Simulation summary

We ran r2SCAN meta-GGA on TlPbI3 [Cmcm] and found that its lattice constant a is 4.662 Å, its lattice constant b is 15.23 Å, its lattice constant c is 11.90 Å, its density is 6.227 g/cm³, its mean distance to the nearest neighbour is 3.285 Å and its mean distance from Tl to its 8 nearest neighbours is 3.702 Å. As measured, it has a = 4.625, b = 14.885, c = 11.857 Å (diffraction, on the paper's own axes) and a density of 6.6 g/cm³ (measured density).
When Mg3Zn3SSe5 [Cm] (superlattice period 1 + 1) is calculated with DFT-LDA, the hole mass (harmonic mean over directions) is 0.409 m_e.
We ran PBE+D3(BJ) on BeBrCl [Ima2] (superlattice period 1 + 1) and found that its density is 2.817 g/cm³, its mean distance to the nearest neighbour is 2.080 Å, its lattice constant a is 5.337 Å, its lattice constant b is 5.428 Å, its lattice constant c is 10.12 Å and its mean distance from Br to its 2 nearest neighbours is 2.189 Å.
When a sheet of BiSbSe2Te (two layers, turned 180°, Se over Te) is calculated with HSEsol, the calculated band gap is 1.0 eV.
We ran HSE06@PBE on a two-dimensional structure of PbBr2 (parallel bilayer, Br-on-Pb stacking) and found that its calculated smallest direct gap is 3.627 eV.
We ran WC on Ni2Pd2SiGe3 [Pm] (superlattice period 1 + 1) (remark: doubtful: it includes the strain energy of another functional's geometry) and found that its energy of formation is -0.4 eV per atom.
We ran SevenNet-l3i5 (machine-learned potential) on Hf4H7O [P-43m] and found that its volume is 10 Å³ per atom.
When a sheet of CdBr2 (two layers, turned 180°, Br over a deeper Br) is calculated with PBE+D3(BJ), the calculated smallest direct gap is 3.063 eV.
When SbAsSSeI2 [Pm] (superlattice period 1 + 1) is calculated with PBE+D3(BJ), the density is 5.436 g/cm³, the mean distance to the nearest neighbour is 2.666 Å, the lattice constant a is 8.521 Å, the lattice constant b is 3.975 Å, the lattice constant c is 10.13 Å and the β of the conventional cell is 90.44 °.
When Mo4S3Se4Te [P3m1] is calculated with DFT-LDA, the volume is 19 Å³ per atom.
When MgZnSn2Se4 [Pm] (superlattice period 1 + 1) is calculated with HSE06@PBE, the calculated band gap is 1.0 eV.
When fcc Ir [Fm-3m] is calculated with GGA-PBE, the Drude plasma energy (mean over directions) is 10.37 eV and the resistivity times mean free path, ρλ (mean over directions) is 3.747 10⁻¹⁶ Ω m². Experiment gives Ir (Fm-3m) a product of resistivity and mean free path of 3.8 10⁻¹⁶ Ω m² (film, 295 K, by Fuchs' model, Fuchs-Sondheimer fit of resistivity against thickness).